Computed values

GGA-PBE gives monoclinic MnVTa2 (space group P2/m) a mean atomic volume of 15.3 Å^3/atom.

PET-OMat-S (machine-learned potential) predicts that trigonal MoTiN2 (space group P3m1) has a mean atomic volume of 9.9 Å^3/atom.

GGA-PBE predicts that orthorhombic MnGeO4 (space group Cmmm) has a mean atomic volume of 9.6 Å^3/atom.

r²SCAN gives YHF (space group F-43m) (at 12 GPa) a mean atomic volume of 11.8 Å^3/atom.

In the lab, FeCo (Pm-3m) shows a volume of 11.66 Å³/atom (diffraction). GGA-PBE predicts that B2 FeCo (space group Pm-3m) has a mean atomic volume of 11.5 Å^3/atom.

PET-OMAD-S (machine-learned potential) predicts that hexagonal AlB2 (aluminum diboride) (space group P6/mmm) has a mean atomic volume of 8.5 Å^3/atom.

GGA-PBEsol gives rhombohedral TaCu3Se3S (space group R3m) a mean atomic volume of 21.5 Å^3/atom.

LDA predicts that CoGe2 (space group Cmce) has a mean atomic volume of 13.8 Å^3/atom.

PET-OMAD-S (machine-learned potential) gives cubic Nb3Ta (space group Fm-3m) ((001)-plane biaxial strain: -1%) a mean atomic volume of 17.5 Å^3/atom.

MACE-MPA-0 (machine-learned potential) predicts that cubic Zn3Sb2 (trizinc diantimonide) (space group Pn-3m) (at 1.5 GPa) has a mean atomic volume of 25.5 Å^3/atom.

In the lab, Li3Sb (P63/mmc) shows a volume of 19.88 Å³/atom (diffraction). GGA-PBEsol gives hexagonal lithium antimonide (space group P63/mmc) a mean atomic volume of 19.3 Å^3/atom.

PBEsol+D3 gives trigonal ZnBaSe2 (space group P3m1) (at 1.5 GPa) a mean atomic volume of 29.9 Å^3/atom.

GGA-PBE gives orthorhombic RuWO4 (space group Cmmm) ((010)-plane biaxial strain: +1%) a mean atomic volume of 11.3 Å^3/atom.

When unstrained Te (P3121) is measured, the volume is 33.94 Å³/atom (diffraction). PBE+D3(BJ) gives trigonal Te (space group P3221) (-2.25% biaxial strain in the (0001) plane) a mean atomic volume of 31.1 Å^3/atom.

In experiments on unstrained SiC (R3m), the volume is 10.33 Å³/atom (diffraction). PET-MAD-S 1.6 (machine-learned potential) predicts that 4H-silicon carbide ((0001)-plane biaxial strain: +1.6%) has a mean atomic volume of 10.7 Å^3/atom.

As measured, unstrained InSc3N (Pm-3m) has a volume of 17.60 Å³/atom (diffraction). GGA-PBE gives antiperovskite InSc3N (space group Pm-3m) ((001)-plane biaxial strain: +1%) a mean atomic volume of 18.1 Å^3/atom.